Calculated properties

We ran DFT-HSE06 on Cu5 Se1 Zn1 (P4/mmm) and found that its theoretical band-gap energy is 0.00 eV.
We ran HISS on Sb2 Sn1 Te4 (R-3m) (under biaxial strain of +2.4% in the (0001) plane) and found that its theoretical minimum direct band gap is 0.516 eV.
When V5RhZn2 (P-4m2) is calculated with MACE-MPA-0 (machine-learned potential), the ΔE_f is -0.12 eV atom⁻¹.
When F6 Ge1 Li1 Rb1 (P312) is calculated with DFT-PBEsol (remark: doubtful), the direction-averaged hole mass m_h (harmonic mean) is 8.224 m_e.
We ran AM05 on CaZrN2 (R-3m) (-0.5% biaxial strain in the (0001) plane) and found that its volume per atom is 12.9 Å3/atom.
When TaMoPt2 (Pmmm) is calculated with MACE-MPA-0 (machine-learned potential), the ΔE_f is -0.48 eV atom⁻¹.
When Ga1 In3 S1 Se3 (Cm) (uniaxial strain ε = +1% along [001]) is calculated with SevenNet-0+D3(BJ) (machine-learned potential) (remark: without LO-TO splitting), the highest optical phonon frequency at Γ is 266 cm⁻¹.
We ran PBEsol+D3 on Te (P3121) (uniaxial strain ε = +0.5% along [0001]) (remark: doubtful: it relaxed to a cell whose proportions differ from the given one's by over 8%; without LO-TO splitting) and found that its highest optical phonon frequency at Γ is 127 cm⁻¹. When unstrained Te (P3221) is measured, the highest zone-centre phonon is 141 cm⁻¹ (Raman at room temperature).